First-principles data

| formula | space group | functional | result | expt. |
|---|---|---|---|---|
| In2GaNAs2 | Imm2, No. 44 | PET-OMAD-S (machine-learned potential) | shear modulus (Hill average) 31.94 GPa; Young's modulus (Hill average) 83.69 GPa | - |
| SnGe3Si8 | P1 | PET-OMat-S (machine-learned potential) | shear modulus (Hill average) 50.37 GPa; Young's modulus (Hill average) 123.1 GPa; highest zone-centre vibration of the computed cell 494.2 cm⁻¹; energy of mixing from GeSi2 and SnSi2 in the C2/m structure 7.735 meV/atom; Poisson's ratio (Hill average) 0.222; Vickers hardness (empirical estimate) 7.606 GPa | - |
| In2Al5GaO12 | P1, No. 1 | MACE-MPA-0+D3(BJ) (machine-learned potential) | shear modulus (Hill average) 74.32 GPa; Young's modulus (Hill average) 193.8 GPa; highest zone-centre vibration of the computed cell 785.5 cm⁻¹; energy of mixing from InGa3O6 and InAl3O6 in the Cm structure -0.544 meV/atom; Poisson's ratio (Hill average) 0.303; longitudinal speed of sound in a polycrystal 7.418 km/s | - |
| TaNb3AsP3 | Pmm2 | PET-MAD-S 1.6 (machine-learned potential) | shear modulus (Hill average) 96.68 GPa; Young's modulus (Hill average) 243.3 GPa; Poisson's ratio (Hill average) 0.258 | - |
| Ga5PAs4 | R3m, No. 160 | PET-OMAD-S+D3(BJ) (machine-learned potential) | shear modulus (Hill average) 39.03 GPa; Young's modulus (Hill average) 99.41 GPa; elastic constant C11 134.4 GPa; elastic constant C12 47.40 GPa; elastic constant C13 38.00 GPa; elastic constant C33 142.7 GPa | - |
| Na4BrCl3 | Pm-3m, No. 221 | MACE-MPA-0 (machine-learned potential) | shear modulus (Hill average) 13.47 GPa; Young's modulus (Hill average) 33.23 GPa; energy of mixing from NaCl and NaBr in the Fm-3m structure 7.628 meV/atom; Poisson's ratio (Hill average) 0.233; longitudinal speed of sound in a polycrystal 4.055 km/s; transverse speed of sound in a polycrystal 2.392 km/s | - |
| cubic perovskite CaSnO3 | Pm-3m | SevenNet-0 (machine-learned potential) | shear modulus (Hill average) 85.51 GPa; Young's modulus (Hill average) 215.8 GPa; elastic constant C11 291.3 GPa; elastic constant C12 80.62 GPa; elastic constant C44 74.36 GPa; Poisson's ratio (Hill average) 0.262 | CaSnO3 (Pnma): shear modulus = 89.3 GPa (powder, ultrasonic interferometry) |
| FeCo2Ni3Pd2 | Pm | MACE-MPA-0 (machine-learned potential) | shear modulus (Hill average) 87.74 GPa; Young's modulus (Hill average) 227.0 GPa; highest zone-centre vibration of the computed cell 263.6 cm⁻¹; energy of mixing from FeCo2Ni5 and FeCo2Pd5 in the Pm structure 53.96 meV/atom | - |
| MgBe3O4 | Cm, No. 8 | MACE-MPA-0 (machine-learned potential) | shear modulus (Hill average) 82.84 GPa; Young's modulus (Hill average) 214.1 GPa | - |
| BaCaMo2O8 | I-4, No. 82 | PET-OMat-S (machine-learned potential) | shear modulus (Hill average) 23.17 GPa; Young's modulus (Hill average) 61.71 GPa; elastic constant C11 99.79 GPa; elastic constant C12 50.92 GPa; elastic constant C13 42.09 GPa; elastic constant C33 84.14 GPa | - |
| PdIrGe | Pm, No. 6 | PET-OMat-S (machine-learned potential) | shear modulus (Hill average) 42.73 GPa; Young's modulus (Hill average) 118.8 GPa; highest zone-centre vibration of the computed cell 267.2 cm⁻¹; Poisson's ratio (Hill average) 0.390; longitudinal speed of sound in a polycrystal 4.216 km/s; transverse speed of sound in a polycrystal 1.790 km/s | - |
| TaNbMo2Ir4Si4 | Pm, No. 6 | SevenNet-l3i5 (machine-learned potential) | shear modulus (Hill average) 61.00 GPa; Young's modulus (Hill average) 167.8 GPa; highest zone-centre vibration of the computed cell 422.9 cm⁻¹; energy of mixing from TaMoIr2Si2 and NbMoIr2Si2 in the Pmc21 structure -0.375 meV/atom; Poisson's ratio (Hill average) 0.376; longitudinal speed of sound in a polycrystal 4.929 km/s | - |
| MnCoFeNi5 | P4/mmm, No. 123 | MEAM (force field) | shear modulus (Hill average) 75.38 GPa; Young's modulus (Hill average) 198.4 GPa; elastic constant C11 241.4 GPa; elastic constant C12 155.2 GPa; elastic constant C13 143.6 GPa; elastic constant C33 253.7 GPa | - |
| Cd3Mg5S5Se3 | Cm, No. 8 | PET-MAD-S 1.6 (machine-learned potential) | shear modulus (Hill average) 17.78 GPa; Young's modulus (Hill average) 48.12 GPa; highest zone-centre vibration of the computed cell 368.6 cm⁻¹ | - |
| Cd2ZnTe3 | C2 | Stillinger-Weber (force field) | shear modulus (Hill average) 20.29 GPa; Young's modulus (Hill average) 53.10 GPa; Poisson's ratio (Hill average) 0.308; longitudinal speed of sound in a polycrystal 3.549 km/s; transverse speed of sound in a polycrystal 1.867 km/s; elastic Debye temperature 195.8 K | - |
| CoCuAl3 | P3m1 | MACE-MPA-0 (machine-learned potential) | shear modulus (Hill average) 80.11 GPa; Young's modulus (Hill average) 200.7 GPa; elastic constant C11 230.8 GPa; elastic constant C12 82.47 GPa; elastic constant C13 75.06 GPa; elastic constant C33 295.0 GPa | - |
| Sb8SeS11 | Pm, No. 6 | MACE-MPA-0+D3(BJ) (machine-learned potential) | shear modulus (Hill average) 14.91 GPa; Young's modulus (Hill average) 38.28 GPa; highest zone-centre vibration of the computed cell 309.6 cm⁻¹; energy of mixing from Sb2Se3 and Sb2S3 in the Pnma structure 1.878 meV/atom; Poisson's ratio (Hill average) 0.284 | - |
| Ti2CoCu | P21/m, No. 11 | PET-OMat-S (machine-learned potential) | shear modulus (Hill average) 54.02 GPa; Young's modulus (Hill average) 142.2 GPa | - |
| In2AlPAs2 | Cm, No. 8 | PBE | shear modulus (Hill average) 32.01 GPa; Young's modulus (Hill average) 81.32 GPa; Poisson's ratio (Hill average) 0.270; Vickers hardness (empirical estimate) 4.833 GPa | - |
| HfZr4N5 | R-3m, No. 166 | PET-MAD-S 1.6 (machine-learned potential) | shear modulus (Hill average) 131.6 GPa; Young's modulus (Hill average) 326.5 GPa; elastic constant C11 375.6 GPa; elastic constant C12 109.9 GPa; elastic constant C13 144.9 GPa; elastic constant C33 339.1 GPa | - |
| Zn2PBr | P3m1, No. 156 | SevenNet-l3i5+D3(BJ) (machine-learned potential) | shear modulus (Hill average) 13.03 GPa; Young's modulus (Hill average) 35.20 GPa; elastic constant C11 84.41 GPa; elastic constant C12 42.64 GPa; elastic constant C13 15.58 GPa; elastic constant C33 54.57 GPa | - |
| AuCu2Sn3 | C2/m | PET-OMAD-S (machine-learned potential) | shear modulus (Hill average) 30.19 GPa; Young's modulus (Hill average) 81.04 GPa | - |
| ZrWO4 | Pc, No. 7 | SevenNet-0 (machine-learned potential) | shear modulus (Hill average) 43.56 GPa; Young's modulus (Hill average) 118.4 GPa; highest zone-centre vibration of the computed cell 568.8 cm⁻¹; Poisson's ratio (Hill average) 0.359; longitudinal speed of sound in a polycrystal 5.042 km/s; transverse speed of sound in a polycrystal 2.362 km/s | - |
| Zr2VN3 | P-3m1, No. 164 | PET-OMat-S (machine-learned potential) | shear modulus (Hill average) 125.3 GPa; Young's modulus (Hill average) 319.2 GPa; elastic constant C11 378.5 GPa; elastic constant C12 143.6 GPa; elastic constant C13 174.3 GPa; elastic constant C33 380.4 GPa | - |
| HfZrMoW3 | R3m, No. 160 | SevenNet-0 (machine-learned potential) | shear modulus (Hill average) 44.49 GPa; Young's modulus (Hill average) 124.7 GPa; highest zone-centre vibration of the computed cell 184.2 cm⁻¹; energy of mixing from HfZrW4 and HfZrMo4 in the F-43m structure -3.944 meV/atom; Poisson's ratio (Hill average) 0.402; longitudinal speed of sound in a polycrystal 4.455 km/s | - |
| KNaTa2O6 | R3, No. 146 | MACE-MPA-0+D3(BJ) (machine-learned potential) | shear modulus (Hill average) 40.07 GPa; Young's modulus (Hill average) 101.8 GPa; highest zone-centre vibration of the computed cell 791.1 cm⁻¹; energy of mixing from NaTaO3 and KTaO3 in the R-3 structure 15.71 meV/atom; Poisson's ratio (Hill average) 0.271; longitudinal speed of sound in a polycrystal 4.574 km/s | - |
| NaLiTa2O6 | R3, No. 146 | MACE-MPA-0 (machine-learned potential) | shear modulus (Hill average) 36.39 GPa; Young's modulus (Hill average) 93.25 GPa; elastic constant C11 200.7 GPa; elastic constant C12 90.25 GPa; elastic constant C13 18.81 GPa; elastic constant C33 80.12 GPa | - |
| Li3Cl2Br | I4/mmm, No. 139 | PET-OMat-S (machine-learned potential) | shear modulus (Hill average) 18.12 GPa; Young's modulus (Hill average) 44.87 GPa; elastic constant C11 55.92 GPa; elastic constant C12 9.83 GPa; elastic constant C13 19.91 GPa; elastic constant C33 46.19 GPa | - |
| β-Ge3N4 | P63/m | PET-OMat-S+D3(BJ) (machine-learned potential) | shear modulus (Hill average) 78.58 GPa; Young's modulus (Hill average) 205.7 GPa; elastic constant C11 291.4 GPa; elastic constant C12 147.2 GPa; elastic constant C13 84.93 GPa; elastic constant C33 398.5 GPa | Ge3N4 (γ, spinel, Fd-3m): shear modulus = 141 GPa (nanoindentation) |
| SnGe3F8 | C2, No. 5 | PET-MAD-S 1.6 (machine-learned potential) | shear modulus (Hill average) 6.67 GPa; Young's modulus (Hill average) 17.32 GPa; highest zone-centre vibration of the computed cell 535.0 cm⁻¹; energy of mixing from SnF2 and GeF2 in the P41212 structure -7.193 meV/atom; Poisson's ratio (Hill average) 0.297; longitudinal speed of sound in a polycrystal 2.389 km/s | - |
| ScBiGa2O6 | R3 | MACE-MPA-0 (machine-learned potential) | shear modulus (Hill average) 56.97 GPa; Young's modulus (Hill average) 149.5 GPa; elastic constant C11 247.9 GPa; elastic constant C12 128.5 GPa; elastic constant C13 72.12 GPa; elastic constant C33 183.9 GPa | - |
| Bi2InSbTe4Se2 | Cm, No. 8 | PET-OMat-S+D3(BJ) (machine-learned potential) | shear modulus (Hill average) 17.01 GPa; Young's modulus (Hill average) 44.14 GPa; highest zone-centre vibration of the computed cell 168.6 cm⁻¹; energy of mixing from Bi2InSbTe6 and Bi2InSbSe6 in the Cm structure 3.796 meV/atom; Poisson's ratio (Hill average) 0.297; longitudinal speed of sound in a polycrystal 2.858 km/s | - |